Computed values

DFT (PBEsol) run on KAsO₃ (potassium metaarsenate) in R3̄ (remark: doubtful) finished: hole effective mass (harmonic mean over directions) = 3.646 m_e
HSE06 hybrid DFT run on pyrochlore Lu2Ti2O7 in Fd-3m, at 3 GPa finished: theoretical Eg^dir = 4.368 eV
BEEF-vdW run on Sr2CaPbTe4 in P2/m finished: compression modulus = 33 GPa
r²SCAN+D3(BJ) run on CS₂ (carbon disulphide) in R3̄c, at 4 GPa (remark: without LO-TO splitting) finished: highest optical phonon frequency at Γ = 1600 cm⁻¹; vs observed: CS2 (Cmce) at ambient pressure: highest zone-centre phonon 1530 cm⁻¹ (ATR infrared)
DFT (PBEsol) run on NbSiSb in P4/nmm (remark: without LO-TO splitting) finished: highest optical phonon frequency at Γ = 377 cm⁻¹
HSE06 hybrid DFT run on Rb₂SnCd₂Te₄ in C2/m, with the lattice vectors of Rb₂SnZn₂Te₄ finished: theoretical Eg^dir = 1.675 eV
HSE06 hybrid DFT run on Pd₂In₃ in P3̄m1, -2% axial strain in the [112̄0] direction finished: lowest zone-center optical phonon frequency (negative if imaginary) = 88.80 cm⁻¹
HSE06 hybrid DFT run on SrMg₄Sc in F4̄3m, +0.8% axial strain in the [110] direction finished: lowest zone-center optical phonon frequency (negative if imaginary) = 115.1 cm⁻¹